DFT results

(100)-oriented Ga4GeSb2Te surface (I-42m), slab thickness = 6.0 Å; MACE-MPA-0 (machine-learned potential); surface formation energy: 0.46 J m-2
(100)-oriented Au3Ag8 surface (C2/m), slab thickness = 8.7 Å; r2SCAN+SOC; E_vac − E_F: 4.24 eV
La5In3 (I4/mcm), (101) surface, 13.8 Å film; HISS (remark: doubtful: it includes the strain energy of another functional's geometry); surface formation energy: 0.86 J m-2
Hf3S4Se2 (P31m), sheet, layer count 2; rev-vdW-DF2 (remark: doubtful); ionization energy: 6.33 eV
NiRe2O8 (P-3m1), sheet, layer count 2; rMS-RPBEl; ionization energy: 7.87 eV
(11-20)-oriented Hf2ZrTiN4 surface (P3m1), slab thickness = 7.7 Å; rev-vdW-DF2 (remark: doubtful: it includes the strain energy of another functional's geometry); surface formation energy: 2.87 J m-2
rosiaite-type MnSb2O6; HSE12s; calculated E_g: 3.06 eV; vs experiment: MnSb2O6 (P321): band gap 1.78 eV (nanostructure, photoacoustic spectroscopy)
Mn2PdNi3 (P2/m); PBEsol (remark: doubtful: it relaxed to a cell whose proportions differ from the given one's by over 8%); magnetic moment: 1.42 μ_B/atom
beta-ZrSi (Cmcm), Bi substituting for Si, 1 in 12; PBEsol; ΔE_sub: 2.99 eV
MoReS3Te (Pmn21), sheet, layer count 4; rVV10 (remark: doubtful); E_vac − E_F: 4.60 eV
(10-10)-oriented Rb2LiCrBr6 surface (P-3m1), slab thickness = 18.9 Å; LDA (remark: doubtful: it includes the strain energy of another functional's geometry); surface formation energy: 0.18 J m-2
Hf4NiSi (P4/mcc), neutral hafnium on the nickel site (Hf_Ni), 24-atom supercell, elemental reference states; MACE-MPA-0 (machine-learned potential); E_form: 2.30 eV